According to PBE0@PBE, thortveitite-type indium disilicate has a calculated Eg^dir of 5.469 eV.
At the LDA level, Ge3SSeTe (010) in Cm, No. 8 (7.9 Å film) shows a calculated Eg^dir of 0.833 eV.
At the r²SCAN level, In2GaSb3 (11-20) in P3m1, No. 156 (4.5 Å film) shows a calculated Eg^dir of 1.551 eV.
According to PBE, InAlN2 (010) in Pna21, No. 33 (10.0 Å film) has a calculated Eg^dir of 1.265 eV. Experiment gives Al0.5In0.5N (alloy, wurtzite, P63mc) an optical gap of 2.56 eV (film, sputtered on sapphire, degenerate n-type 10^20-10^21 cm-3, Burstein-Moss shifted).
According to HSE06@PBE, the (0001) surface of α-quartz SiO2 in P3121 (5.5 Å film) has a calculated Eg^dir of 5.392 eV. When bulk SiO2 (P42/mnm) is measured, the optical gap is 8.75 eV (single crystal, 290 K, optical absorption threshold).
According to PBE, the (11-20) surface of GaIn3As4 in R3m (4.3 Å film) has a calculated Eg^dir of 1.620 eV. Experimentally, bulk In0.75Ga0.25As (alloy, F-43m) has a band gap of 0.57 eV (12 K, band-to-band photoluminescence peak).
According to PBEsol, ordered chalcopyrite zinc tin phosphide (110) (8.0 Å film) has a calculated Eg^dir of 1.106 eV. In the lab, bulk ZnSnP2 (chalcopyrite, I-42d) shows a band gap of 1.45 eV.
According to LDA, rhombohedral sodium niobate (11-20) in R3c, No. 161 (8.2 Å film) has a calculated Eg^dir of 2.724 eV. Experiment gives bulk NaNbO3 (Pbcm) a smallest direct gap of 4.45 eV (295 K, spectroscopic ellipsometry).